Comparing methods with experiment: Debye temperature

### Y3Ni13B2 (P6/mmm)
| source | value | notes |
|---|---|---|
| r²SCAN | 467 K | calculated |
| measured | 374 K | calorimetric |

### trigonal Se (P3121)
| source | value | notes |
|---|---|---|
| r²SCAN | 141.1 K | calculated |
| r²SCAN+rVV10 | 170 K | calculated |
| LAK | 146.5 K | calculated |
| PBE | 135.6 K | calculated |
| PET-MAD-S 1.6 (machine-learned potential) | 110.4 K | calculated |
| PET-OMat-S (machine-learned potential) | 126.3 K | calculated |
| PET-MAD-S 1.6+D3(BJ) (machine-learned potential) | 142 K | calculated |
| measured | 150 K | hexagonal |

### Ca3Rh4Sn13 (Pm-3n)
| source | value | notes |
|---|---|---|
| r²SCAN | 233 K | calculated |
| measured | 213 K | polycrystal, calorimetric, T³ term of low-temperature specific heat |

### scacchite (MnCl2) (R-3m)
| source | value | notes |
|---|---|---|
| r²SCAN+U+rVV10 | 241 K | calculated |
| measured | 324 K | calorimetric, from heat capacity using layer-lattice formula |
| measured | 327 K | calorimetric, from heat capacity using layer-lattice formula |

### Nb2AlC MAX phase (P63/mmc)
| source | value | notes |
|---|---|---|
| r²SCAN | 582 K | calculated |
| r²SCAN+D3 | 590 K | calculated |
| LDA | 591 K | calculated |
| PBEsol | 586 K | calculated |
| PBE0 | 608 K | calculated |
| PBE | 572 K | calculated |
| HSE06 | 593 K | calculated |
| r²SCAN+D4 | 586 K | calculated |
| measured | 577 K | 211 MAX phase, from elastic constants |

### CaBi2 (Cmcm)
| source | value | notes |
|---|---|---|
| r²SCAN0 | 150 K | calculated |
| PBE0 | 150 K | calculated |
| PBEsol | 168 K | calculated |
| LDA | 173 K | calculated |
| HSE06 | 159 K | calculated |
| PBE | 155 K | calculated |
| vdW-DF3-opt2 | 163 K | calculated |
| r²SCAN | 151 K | calculated |
| measured | 157 K | orthorhombic ZrSi2 type, single crystal, calorimetric, low-temperature specific heat in 500 Oe |

### 211 MAX phase Ti2AlC
| source | value | notes |
|---|---|---|
| vdW-DF-cx | 739 K | calculated |
| r²SCAN | 754 K | calculated |
| BLYP | 688 K | calculated |
| HSE06 | 772.9 K | calculated |
| PBE | 725 K | calculated |
| LAK | 765 K | calculated |
| PBEsol | 742 K | calculated |
| LDA | 750 K | calculated |
| measured | 741 K | 211 MAX phase, from elastic constants |
| measured | 732 K | 211 MAX phase, from elastic constants |

### CeCoIn5 (P4/mmm)
| source | value | notes |
|---|---|---|
| r²SCAN | 262 K | calculated |
| measured | 161 K | - |

### SrSn4 (Cmcm)
| source | value | notes |
|---|---|---|
| r²SCAN | 175 K | calculated |
| measured | 170 K | roughly, from the low-temperature heat capacity, on a single crystal |

### inverse perovskite LiBaF3
| source | value | notes |
|---|---|---|
| SevenNet-0+D3(BJ) (machine-learned potential) | 385.1 K | calculated |
| r²SCAN | 433 K | calculated |
| PBE+D3 | 406.5 K | calculated |
| PBEsol | 424.9 K | calculated |
| measured | 417.9 K | cubic, 293 K, from elastic constants, from room-temperature elastic constants, Hill average, ultrasonic pulse |

### 6H-SiC (P63mc)
| source | value | notes |
|---|---|---|
| HSE06 | 1187 K | calculated |
| PBEsol | 1145 K | calculated |
| PBE+D3 | 1150 K | calculated |
| PET-OMAD-S (machine-learned potential) | 1112 K | calculated |
| MACE-MPA-0 (machine-learned potential) | 1073 K | calculated |
| GFN1-xTB (tight binding) | 996.9 K | calculated |
| r²SCAN | 1192 K | calculated |
| rev-vdW-DF2 | 1149 K | calculated |
| measured | 1200 K | 6H, 300 K |

### LaCrGe3 (P63/mmc)
| source | value | notes |
|---|---|---|
| r²SCAN | 348 K | calculated |
| measured | 253 K | polycrystal, calorimetric, relaxation calorimetry |

### PbO-type FeSe
| source | value | notes |
|---|---|---|
| revTPSS | 191 K | calculated |
| PBE0 | 152 K | calculated |
| PBEsol | 196 K | calculated |
| LDA | 225 K | calculated |
| r²SCAN | 171 K | calculated |
| PBE | 78.2 K | calculated |
| BEEF-vdW | 149 K | calculated |
| r²SCAN+D4 | 205 K | calculated |
| measured | 223 K | in the orthorhombic phase below about 90 K, from the low-temperature heat capacity, on a single crystal |
| measured | 210 K | calorimetric, specific heat |
| measured | 200 K | roughly, from the speeds of sound, on a single crystal |

### Heusler Co2MnSi (Fm-3m)
| source | value | notes |
|---|---|---|
| r²SCAN | 613 K | calculated |
| LDA | 588.7 K | calculated |
| SevenNet-0 (machine-learned potential) | 363.2 K | calculated |
| PET-OMat-S (machine-learned potential) | 534.6 K | calculated |
| MACE-MPA-0 (machine-learned potential) | 554.2 K | calculated |
| PBE | 568.5 K | calculated |
| PBEsol | 592.2 K | calculated |
| measured | 520 K | calorimetric, low-temperature specific heat |

### rock-salt ZrN (Fm-3m)
| source | value | notes |
|---|---|---|
| HSE06 | 684.1 K | calculated |
| PBEsol | 676.2 K | calculated |
| WC | 678.4 K | calculated |
| r²SCAN | 672.5 K | calculated |
| rev-vdW-DF2 | 668.5 K | calculated |
| MACE-MPA-0 (machine-learned potential) | 607.6 K | calculated |
| LDA | 688.9 K | calculated |
| PBE | 656.6 K | calculated |
| measured | 515 K | calorimetric |

### Sr (Fm-3m)
| source | value | notes |
|---|---|---|
| PBE | 128 K | calculated |
| optB86b-vdW | 131 K | calculated |
| HSE06 | 116 K | calculated |
| LDA | 138 K | calculated |
| MS2 | 131 K | calculated |
| PBEsol | 132 K | calculated |
| rVV10 | 132 K | calculated |
| r²SCAN | 112 K | calculated |
| measured | 148 K | calorimetric, low temperature |